First-principles data

Task: estimate the PBE result for Pd4GeSi3 (space group Pm, monoclinic) (+3.6% biaxial strain in the (001) plane, other dimensions held).
Answer: computed E_gap 0.00 eV

Task: estimate the HSE06@PBE result for Cs2NaInCl6 (space group Fm-3m).
Answer: computed E_gap 4.56 eV
When it is measured, the optical gap is 4.9 eV (powder, UV-vis absorption).

Q: What does PBEsol give for PtAu (space group P-6m2, hexagonal) (-1% uniaxial strain along [0001])?
A: The computed E_gap is 0.00 eV.
In experiments on unstrained Au0.5Pt0.5 (alloy), the band gap is 0 eV (metallic, no gap).

Task: estimate the HSE06 result for Zn4S3O (space group P3m1) (+2% biaxial strain in the (0001) plane).
Answer: computed E_gap 2.23 eV